Within HSE06, Ba2PbSnSe3S (space group Pm) (remark: without LO-TO splitting) is found to have a highest zone-center phonon frequency of 195 cm-1. Within PET-OMAD-S (machine-learned potential), Cs2SnCl4IBr (space group I4mm) is found to have a transverse speed of sound in a polycrystal of 1.239 km/s and an elastic Debye temperature of 126.8 K. Within SG4, the radium strontium calcium bromide Ra2SrCaBr8 (space group C2/m) (remark: doubtful) is found to have a hole mass (harmonic mean over directions) of 1.103 m_e. Within PBEsol, Hf8CuRuRh2 (space group I4/mmm) is found to have a bulk modulus of 155 GPa. Within PBEsol, the Y-Zr-Li compound YZrLi2 (space group Fm-3m) (lattice parameters set to YZrZn2 values) is found to have an electron-phonon coupling constant λ of 0.571 and an electrons' mean free path at 300 K of 2.358 nm. Within r²SCAN, Na4Sn2Se3STe2 (space group P1) is found to have a static dielectric constant of 7. Within r²SCAN, CsVOBr2Cl2 (space group C2) (remark: doubtful) is found to have a static dielectric constant of 6. Within r²SCAN, Ag2GeS3 (space group Cmc21) is found to have a volume of 22 Å³/atom. In the lab, it shows a volume of 22.06 Å³/atom (diffraction). Within PBEsol, VW3CN3 (space group P-6m2) is found to have a volume of 10 Å³/atom. Within HSE06, hcp Ru (-2% [1-100] uniaxial strain) (remark: doubtful) is found to have an energy relative to the unstrained cell of 10.46 meV/atom. Within PET-OMAD-S (machine-learned potential), Ga4SnSb2Te (space group I-42m) is found to have a bulk modulus of 46 GPa. Within r²SCAN+D3(BJ)-ATM, the yttrium scandium indium nitride YScIn2N4 (space group C2/m) is found to have a static dielectric constant of 44. beta-NaFeO2-type MgSiN2 was studied in r²SCAN, where its lattice constant a equals 5.272 Å, its lattice constant b equals 6.453 Å, its lattice constant c equals 4.985 Å, its density equals 3.149 g/cm³, its mean distance to the nearest neighbour equals 1.822 Å and its mean distance from Si to its 4 nearest neighbours equals 1.748 Å. Measurements on it find a = 5.272, b = 6.473, c = 4.986 Å (300 K, time-of-flight neutron powder diffraction, on the paper's own axes) and a density of 3.12 g/cm³ (X-ray density, X-ray powder diffraction). Cd2Zn2S3Se (space group Cmm2) (+2.4% [010] uniaxial strain) was studied in r²SCAN+D3(BJ), where its mean electronic relative permittivity equals 5.759 and its long-wavelength refractive index (mean over directions) equals 2.400. TaHfMo2P4 (space group Amm2) was studied in PBEsol, where its elastic Debye temperature equals 492.8 K. Sr4CoAu (space group P4/mmm) was studied in PBEsol+SOC, where its density of states within about 0.2 eV of the Fermi level equals 1.283 states/eV per atom, its largest spin moment on one atom equals 1.175 μB and its largest orbital moment on one atom, in size equals 0.213 μB. Within PET-MAD-S 1.6 (machine-learned potential), the yttrium copper phosphide YCu2P2 (space group P-3m1) is found to have a formation energy of -0.9 eV/atom. Within MACE-MPA-0 (machine-learned potential), the Nb-Mo-Pt-Cu compound NbMo4Pt2Cu (space group P-4m2) is found to have a bulk modulus of 226 GPa. Rb2NaTa3O9 (space group P-3m1) (on the lattice of K2NaTa3O9) was studied in PBEsol, where its lowest optical phonon at the zone centre (negative if imaginary) equals 39.04 cm⁻¹, its mean electronic relative permittivity equals 5.518, its long-wavelength refractive index (mean over directions) equals 2.349 and its birefringence (extraordinary less ordinary index) equals -0.001. Within MACE-MPA-0 (machine-learned potential), the Sc-Fe-Pd compound Sc2FePd (space group P4/mmm) is found to have a bulk modulus of 113 GPa. Ge3Si5 (space group R3m) (+1.6% uniaxial strain along [0001]) was studied in LDA, where its lowest optical phonon at the zone centre (negative if imaginary) equals 62.59 cm⁻¹. Within HSE06, Sr3Zn3BiAs2H3 (space group R3) (P = 7.5 GPa) is found to have a lattice constant a of 7.295 Å, a lattice constant c of 13.80 Å, a density of 6.429 g/cm³, a mean distance to the nearest neighbour of 2.086 Å, a shortest distance from Sr to its first shell of neighbours of 2.436 Å and a longest distance from Sr to its first shell of neighbours of 2.478 Å. Within r²SCAN, the strontium gallium oxide SrGa2O4 (space group P21) is found to have a theoretical smallest direct gap of 3.719 eV. Within HSE06, MgZnSi2Sb3P (space group P1) is found to have a volume of 26 Å³/atom.